{"formula": "ScZrCoZn", "sg": "P4mm", "xc": "MACE-MPA-0 (machine-learned potential)", "minimum optical phonon frequency ω_min at the Γ point (imaginary modes negative) [cm-1]": 92.76}
{"formula": "IrPb", "sg": "P6_3/mmc", "xc": "TM", "atomic volume [A^3/atom]": 20.8, "measured": "volume = 19.21 Å³/atom (diffraction)"}
{"formula": "NpSi3", "sg": "P4/mmm", "xc": "LDA", "magnetization M [μB per atom]": 0.00}
{"formula": "SiGeS4", "sg": "I-4", "case": "(100) biaxial strain, ε = -2%", "xc": "HSE06", "calculated minimum direct band gap [eV]": 3.897, "strain-induced change in total energy [meV per atom]": 4.501, "average in-plane stress (σxx + σyy)/2 (tensile > 0) [GPa]": -1.474}
{"formula": "MgHg3Se2Te2", "sg": "Cmm2", "xc": "HSE06", "calculated energy gap [eV]": 0.64}
{"formula": "CsCdIrCl6", "sg": "P312", "xc": "PBEsol", "bulk modulus B [GPa]": 18}
{"formula": "NbCo4Al3", "sg": "I4/mmm", "xc": "r²SCAN", "electronic density of states near the Fermi level (within about 0.2 eV) [states/eV per atom]": 0.280, "spin polarization near EF [%]": 48.50, "maximum local spin moment [μ_B]": 0.755}
{"formula": "Zr5GaCd2", "sg": "I4/mcm", "xc": "r²SCAN", "formation energy from the elements [eV atom⁻¹]": -0.23}